DFT results

AgInTe0.75Se1.25 (space group I-42d), random alloy / r2SCAN+rVV10 / atomic volume: 29.6 Å3/atom
Sr2CuF6 (strontium copper fluoride) (space group Cmce, orthorhombic) / r2SCAN / atomic volume: 14.9 Å3/atom; vs observed: volume 14.88 Å³/atom (diffraction)
CaIrxPt1−xO3 (x = 0.5) (space group Cmcm, orthorhombic), random alloy / r2SCAN / atomic volume: 11.4 Å3/atom
YbRu3B2 (ytterbium ruthenium boride) (space group P6/mmm, hexagonal) / r2SCAN / atomic volume: 12.9 Å3/atom; vs observed: volume 12.89 Å³/atom (diffraction)
V0.75Mo2.25B2 (space group P4/mbm, tetragonal), random alloy / r2SCAN / atomic volume: 11.0 Å3/atom
RhAl1−xInx (x = 0.767) (space group Pm-3m, cubic), random alloy / r2SCAN / atomic volume: 15.8 Å3/atom
NbOF3 (space group Aem2) / r2SCAN+rVV10 / atomic volume: 12.7 Å3/atom
ZnxMg1−xV2O4 (x = 0.25) (space group I4_1/a, tetragonal), random alloy / r2SCAN+U / atomic volume: 10.7 Å3/atom